Computed values

With r2SCAN+D3(BJ), we obtain for AsI3 (R-3) (-1.6% [1-100] uniaxial strain) a volume of 38.1 Å³ per atom. Experimentally, unstrained AsI3 (R-3) has a volume of 40.19 Å³/atom (diffraction).

Calculations on Ti2PdPt (Pmm2) with EAM (force field) yield a lowest optical phonon at the zone centre (negative if imaginary) of 64.96 cm⁻¹.

With DFT-PBE, we obtain for LaAu3InAl (P2/m) a volume of 21.6 Å³ per atom.

With DFT-PBEsol, we obtain for PbSi5C6 (P31m) a static dielectric constant of 12.5.

Calculations on a 2D sheet of GeIn2Te4 with DFT-r2SCAN yield a work function of 5.32 eV.

With HSE06@PBE, we obtain for MgZn5Se6 (P3m1) (under biaxial strain of +1.6% in the (10-10) plane) a calculated band gap of 2.43 eV.

Calculations on ZnSnO3 (R32) with SevenNet-0 (machine-learned potential) yield a volume of 11.9 Å³ per atom.

With DFT-PBEsol, we obtain for SrZn3O4 (R-3m) an electron effective mass of 0.22 electron masses.

With DFT-PBEsol, we obtain for HgInAlTe4 (I-4) (-1.2% [110] uniaxial strain) a calculated smallest direct gap of 0.937 eV.

Calculations on Cs3SbAsCl9 (P3m1) with PET-OMat-S (machine-learned potential) yield a shear modulus (Hill average) of 5.36 GPa, a Young's modulus (Hill average) of 13.60 GPa, an elastic constant C11 of 16.34 GPa, an elastic constant C12 of 5.88 GPa, an elastic constant C13 of 6.15 GPa and an elastic constant C33 of 18.90 GPa.

With DFT-PBEsol, we obtain for LiAg2Ge (Fm-3m) (same cell size and shape as LiPd2Ge) a mean distance to the nearest neighbour of 2.597 Å and a mean distance from the Ag site to its 8 nearest neighbours of 2.597 Å.

With MEAM (force field), we obtain for wurtzite AlN (P63mc) (-1.6% [11-20] uniaxial strain) an energy relative to the unstrained cell of 1.683 meV/atom and a uniaxial stress, positive in tension of -3.347 GPa.

With DFT-r2SCAN, we obtain for hcp Ru (P63/mmc) a mean Fermi velocity of 7.074 10⁵ m/s.

Calculations on CoPtNi3Al3 (Pm) with DFT-PBEsol yield a volume of 11.9 Å³ per atom.

With DFT (LDA), we obtain for BiInAsSb (R3m) a density of states within about 0.2 eV of the Fermi level of 0.577 states/eV per atom.

With PW91, we obtain for a 2D sheet of NiO (in-plane ε_xx = ε_yy = -1%) a magnetic moment of 0.55 μB per atom.